DFT results

formula, space group, functional, average volume per atom [Å^3/atom], experiment
Tl2Se3Cl2, "C2, No. 5", r2SCAN+rVV10, 29.6, -
Pd2Te4Se3, "P3m1, No. 156", r2SCAN+rVV10, 24.4, -
Cs2TlPo6, "I4/mmm, No. 139", r2SCAN+rVV10, 44.5, -
cadmium selenite, "R-3, No. 148", r2SCAN+rVV10, 14.7, "CdSeO3 (Pnma): volume = 13.43 Å³/atom (298 K, diffraction)"
NaPdN, "P4/mmm, No. 123", r2SCAN+rVV10, 15.5, -
Ac2O2Te, "I4/mmm, No. 139", r²SCAN, 24.7, -
Hg2Zn2(SO4)3, "Cmcm, No. 63", r2SCAN+rVV10, 13.2, -
B1 yttrium nitride, -, r2SCAN+rVV10, 14.6, volume = 14.50 Å³/atom (diffraction)
Lu4NH4, "P-3m1, No. 164", PBE, 13.2, -
TiP2Se2S4, Fdd2, r2SCAN+rVV10, 26.1, -
RbTlI4, "I4mm, No. 107", r²SCAN, 48.0, -
GaSiS, "R-3m, No. 166", HSE06, 23.0, -
MoO3·H2O, "Cmc21, No. 36", r2SCAN+D4, 10.3, -
LuMgPd2, "P63/mmc, No. 194", r²SCAN, 18.9, -
LaOs3Si2, P6/mmm, r²SCAN, 16.9, -
K2Be(CN2)2, I-4, r²SCAN, 16.3, -